Calculated properties

* monoclinic Mn$_2$O$_8$Sn$_3$ (C2/m, no. 12), (100) slab, 10.0 Å thin film: MACE-MPA-0 (machine-learned potential) surface energy per unit area 0.6 J m-2
* monoclinic H$_3$HgP (P2$_1$/m, no. 11), freestanding sheet, thickness of 3 layers: DFT-LDA calculated minimum direct band gap 2.090 eV
* ScPdAuCu (I-4m2), Ni substituting for Pd, 1 in 8: HSE06 hybrid DFT density of states within about 0.4 eV of the Fermi energy 0.314 states/eV per atom
* B20 GaPd: HSEsol calculated energy gap 0.0 eV
* triclinic Au$_{10}$SrZn$_2$ (P$\bar{1}$, no. 2), neutral interstitial zinc (Zn$_{\mathrm{i}}$), 26 atoms per supercell: HISS density of states within about 0.4 eV of the Fermi energy 0.234 states/eV per atom
* orthorhombic ordered Mg$_{0.125}$Cd$_{0.375}$Hg$_{0.5}$Te (Pmm2, no. 25), neutral interstitial fluorine atom (F$_{\mathrm{i}}$), 32-atom cell, chemical potentials of the pure elements: r²SCAN+D3(BJ)-ATM E$_{form}$ -1.9 eV
* orthorhombic InNiO$_3$ (Pnma, no. 62), (100) slab, 10.6 Å thin film: HSE06 hybrid DFT magnetization M 0.2 μB/atom
* orthorhombic B$_3$C$_2$Gd$_2$ (Cmmm, no. 65), (010) slab, 6.8 Å thin film: DFT (PBEsol) work function φ 5.6 eV
* Pb5Sn3S8 (Pmm2), neutral S vacancy (site 2 of 6), 32-atom cell, from the pure elements: rSCAN E$_{form}$ 2.0 eV
* GaPO2S2 (P1), Te substituting for S (site 1 of 2), 1 in 12: DFT (PBEsol) (remark: doubtful: the cell isn't fully relaxed) energy of substitution 1.1 eV
* tetragonal CoGeZr (P4/nmm, no. 129), (001) slab, 12.8 Å thin film: vdW-DF2 surface energy per unit area 1.1 J m-2
* rhombohedral BiAlO3 (R3c), Nb substituting for Bi, 1 in 8: vdW-DF total spin magnetic moment of the cell 2 μB, highest spin moment of any atom 1.543 μB
* orthorhombic MnO$_8$Sc$_2$Te (Cmmm, no. 65), neutral manganese on the scandium site (MnSc), 24 atoms per supercell: DFT (PBEsol) (remark: doubtful: the cell isn't fully relaxed) total spin magnetic moment of the cell 9.482 μB, highest spin moment of any atom 2.904 μB
* monoclinic Mo$_2$Se$_5$TeV (Cm, no. 8): rev-vdW-DF2 magnetization M 0.1 μB/atom
* monoclinic Li$_2$MnO$_6$Te (C2, no. 5), neutral tellurium on the lithium site (TeLi) (6-fold site), 30 atoms per supercell: HSE06 hybrid DFT (remark: doubtful) calculated maximum bandgap in the neighbourhood of the Fermi energy 2.067 eV
* Heusler Fe$_2$MnSi, lutetium atom occupying a manganese lattice site (LuMn), 1-in-8 replacement: DFT (PBEsol) lattice parameter along the a axis 5.569 angstrom, ⟨d$_{NN}$⟩ (dopant site, 8-fold coordination) 2.527 angstrom, lattice volume change on a per-atom basis 2.691 %
* chalcopyrite zinc germanium diphosphide, cadmium atom occupying a germanium lattice site (CdGe), 1-in-8 replacement: r2SCAN meta-GGA calculated maximum bandgap in the neighbourhood of the Fermi energy 1.086 eV, calculated E$_{gap}$ (HOMO-LUMO) 0.000 eV [experiment: undoped ZnGeP2 (I-42d): band gap = 2.0 eV (single crystal, absorption edge and electroreflectance)]
* tetragonal CuInPt$_2$ (I4/mmm, no. 139), neutral copper monovacancy (VCu), 32 atoms per supercell: r2SCAN meta-GGA mean outward relaxation of the nearest neighbours around the defect -0.015 angstrom, maximum atomic displacement in the host lattice 0.115 angstrom
* orthorhombic ordered Ta$_{0.5}$Nb$_{2.5}$GaN (Amm2, no. 38): r2SCAN meta-GGA mean interatomic distance between niobium and its 2 nearest neighbouring atoms 2.201 angstrom
* rhombohedral Ag$_4$Al$_3$ (R3m, no. 160): r²SCAN+SOC (remark: doubtful) density of states within about 0.4 eV of the Fermi energy 0.243 states/eV per atom
* cubic Mn$_4$MoV (F$\bar{4}$3m, no. 216), titanium atom occupying a manganese lattice site (Ti$_{\mathrm{Mn}}$), 1-in-16 replacement: HSE06 hybrid DFT (remark: doubtful: it includes the strain energy of another functional's geometry) energy of substitution -1.9 eV
* tetragonal AlSb$_4$SnZr$_{10}$ (I422, no. 97), cadmium atom occupying an antimony lattice site (CdSb), x_Cd = 25%: DFT-LDA density of states within about 0.4 eV of the Fermi energy 0.894 states/eV per atom
* orthorhombic AlGaPt$_5$Y (Fmm2, no. 42): DFT (PBEsol) density of states within about 0.4 eV of the Fermi energy 0.242 states/eV per atom, energy relative to the composition-weighted average of YPt$_5$Al$_2$ and YPt$_5$Ga$_2$ in their I4/mmm forms -0.197 meV/atom
* cubic PtRh$_3$ (Pm$\bar{3}$m, no. 221), silver atom occupying a rhodium lattice site (AgRh), 1-in-24 replacement: MACE-MPA-0 (machine-learned potential) energy of substitution 0.8 eV
* tetragonal Co$_2$La$_2$Mg (P4/mbm, no. 127), aluminum atom occupying a cobalt lattice site (AlCo), 1-in-12 replacement: PET-OMat-S (machine-learned potential) (remark: doubtful: it relaxed to a cell whose proportions differ from the given one's by over 8%) energy of substitution -0.4 eV
* monoclinic Mg$_3$MoN$_4$ (C2/m, no. 12), (001) slab, 12.1 Å thin film: DFT (PBEsol) surface energy per unit area 1.1 J m-2
* tetragonal CoFe$_7$ (I4/mmm, no. 139): HSE06 hybrid DFT density of states within about 0.2 eV of the Fermi energy 0.418 states/eV per atom, spin polarization ratio near the Fermi energy -53.24 %, highest spin moment of any atom 3.017 μB
* ZrAgAl, (001) film, about 11 Å thick (on the ordered crystal's own axes): r2SCAN meta-GGA work function φ 3.9 eV
* monoclinic Ti$_2$V$_{13}$W$_{12}$ (Cm, no. 8), far configuration: LAK density of states within about 0.4 eV of the Fermi energy 1.038 states/eV per atom
* tetragonal Ni$_4$P$_2$Zr (P4$_2$/mnm, no. 136), (001) slab, 7.1 Å thin film: r²SCAN+rVV10 density of states within about 0.2 eV of the Fermi energy 0.713 states/eV per atom
* rhombohedral yttrium(II) oxide (R$\bar{3}$m, no. 166), neutral yttrium monovacancy (VY) (14-fold site), 28 atoms per supercell: r2SCAN meta-GGA total spin magnetic moment of the cell 1 μB, highest spin moment of any atom 0.027 μB
* monoclinic GeK$_2$MgS$_4$ (C2, no. 5): DFT (PBEsol) bulk elastic modulus 27 GPa